First-principles data

Fe5Ni (space group R-3m) was studied in MEAM (force field), where its elastic constant C44 equals 23.05 GPa.
V2AlC MAX phase (space group P63/mmc) was studied in r²SCAN, where its density of states N(E) averaged over approximately EF ± 0.4 eV equals 0.534 states/eV per atom.
The (111) surface of Mg3Cd (space group Pm-3m) (12.5 Å film) was studied in DFT-LDA, where its mean distance to the closest neighbouring atom equals 3.055 Å, its extent of the slab's atomic coordinates along the surface normal equals 10.21 Å and its min. internuclear distance equals 3.039 Å.
Within r²SCAN, the Pd_Pt defect in orthorhombic PtSi (1/16 substitution) is found to have a substitutional energy of 0.27 eV.
The neutral Zn_Mg defect in MgZnO2 (space group P3m1) (36-atom supercell, referenced to the pure elements) was studied in PBE+D3 (remark: doubtful: it includes the strain energy of another functional's geometry), where its formation energy E_f equals 2.35 eV.
Si4GeC3 (space group P-43m) was studied in PW91+SOC (remark: doubtful), where its density of states N(E) averaged over approximately EF ± 0.4 eV equals 0.113 states/eV per atom.
Within GGA-PBEsol, Mg2HfSiO6 (space group R3) is found to have a computed maximum gap around the Fermi energy of 4.897 eV and a computed energy gap between occupied and unoccupied states of 4.897 eV.
Sn2SSe3 (space group P21/m) was studied in r²SCAN (remark: doubtful), where its electron effective mass equals 0.35 m0.
Experimentally, HfO2 (phase not stated) has an electron affinity of 2.7 eV. Within PW91, the tetragonal HfO2 (100) surface (thickness t = 7.2 Å) is found to have a conduction band minimum below the vacuum level of 2.07 eV.
TiWGe2Si2 (space group C2) was studied in GGA-PBEsol, where its density of states N(E) averaged over approximately EF ± 0.2 eV equals 0.417 states/eV per atom.
Measurements on GaP (F-43m) find a volume of 20.24 Å³/atom (diffraction). zincblende GaP (space group F-43m) was studied in GGA-PBE, where its atomic volume equals 20.9 Å3/atom.
the LiCuCl2 (11-20) surface (space group P3m1) (thickness t = 7.8 Å) was studied in GGA-PBE, where its surface energy σ equals 0.10 J/m^2.
Within GGA-PBEsol, Li4TeSeO8 (space group Amm2) is found to have an electron effective mass of 0.69 m0.
the AlBN2 (010) surface (space group Pmc21) (thickness t = 10.1 Å) was studied in GLLB-SC, where its computed Eg (direct) equals 4.523 eV.
Within GGA-PBE, Ga3Al3As2PSb3 (space group P31m) is found to have an incompressibility of 57 GPa.
the hcp Zn (0001) surface (space group P63/mmc) (thickness t = 12.3 Å) was studied in PBE+D3(BJ), where its density of states N(E) averaged over approximately EF ± 0.2 eV equals 0.162 states/eV per atom.
the PdSeS (010) surface (space group Pca21) (thickness t = 11.4 Å) was studied in HSE (remark: doubtful: the step to a band edge, which was taken from another method's bands, may not hold here), where its ionization energy equals 5.52 eV.
AgAlSSe (space group Cc) was studied in GGA-PBE, where its mean interatomic distance between silver and its 4 nearest neighbouring atoms equals 2.627 Å.
the Ga2AlPAs2 (11-20) surface (space group P3m1) (thickness t = 7.9 Å) was studied in PET-OMAD-S+D3(BJ) (machine-learned potential), where its surface energy σ equals 1.02 J/m^2.
the gamma-CuBr (110) surface (space group F-43m) (thickness t = 11.8 Å) was studied in GGA-PBEsol (remark: doubtful: the cells may differ in a second way, such as a distortion that only some of them made, so their differences needn't come from the stated change), where its surface energy σ equals -0.03 J/m^2.
Within revPBE, the chalcopyrite AgGaS2 (110) surface (space group I-42d) (thickness t = 8.0 Å) is found to have an ionization energy of 5.84 eV.
The (010) surface of PtNiGeSi (space group P21/m) (5.4 Å film) was studied in GGA-PBE, where its work function Φ equals 4.68 eV.
MgZnSe2 (space group R-3m) was studied in MACE-MPA-0 (machine-learned potential), where its incompressibility equals 67 GPa.
Ge7C (space group Cm) was studied in SevenNet-l3i5 (machine-learned potential), where its atomic volume equals 20.6 Å3/atom.
Within optB86b-vdW, the RuMnO4 (010) surface (space group Cmmm) (thickness t = 6.4 Å) (remark: doubtful) is found to have a net magnetization of 0.22 μB per atom.
The (100) surface of WTiO4 (space group I-4m2) (3.9 Å film) was studied in GGA-PBE, where its mean distance to the closest neighbouring atom equals 1.863 Å, its extent of the slab's atomic coordinates along the surface normal equals 2.873 Å and its min. internuclear distance equals 1.777 Å.
Within GGA-PBEsol, the Co3Ru (0001) surface (space group P63/mmc) (thickness t = 6.0 Å) (remark: doubtful) is found to have a density of states N(E) averaged over approximately EF ± 0.2 eV of 1.731 states/eV per atom.
Within DFT-LDA, the C54 TiSi2 (010) surface (space group Fddd) (thickness t = 4.1 Å) is found to have a density of states N(E) averaged over approximately EF ± 0.2 eV of 0.748 states/eV per atom.
Within r²SCAN, the TaNbP2 (010) surface (space group Pc) (thickness t = 14.1 Å) (remark: doubtful: the gap is so narrow that the bands may be crossed or inverted) is found to have a computed Eg (direct) of 0.174 eV.
the Re2Ni4GaAl (100) surface (space group C2/m) (thickness t = 10.6 Å) was studied in GGA-PBEsol, where its work function Φ equals 4.85 eV.
The neutral V_Sb defect (site 3 of 3) in BiSb3SeTe5 (space group Cm) (30-atom supercell, referenced to the pure elements) was studied in vdW-DF-C09 (remark: doubtful: it includes the strain energy of another functional's geometry), where its formation energy E_f equals 1.71 eV.
In6GaAlN8 (space group P3m1) was studied in GGA-PBEsol, where its computed maximum gap around the Fermi energy equals 0.440 eV and its computed energy gap between occupied and unoccupied states equals 0.440 eV.